Crystal & Space group & Theory & Computed minimum vertical band gap [eV] & experiment \\
\hline
Li2GeTeO6 & R3 & GW (G₀W₀@PBE) & 3.518 & band gap 4.65 eV (powder, diffuse reflectance) \\